formula  space group  case  experiment  functional  bulk modulus [GPa]
C3N4  I-43d  no spin  C3N4 (I-42m): bulk modulus = 383 GPa (single crystal, single-crystal XRD on decompression)  r2SCAN meta-GGA  461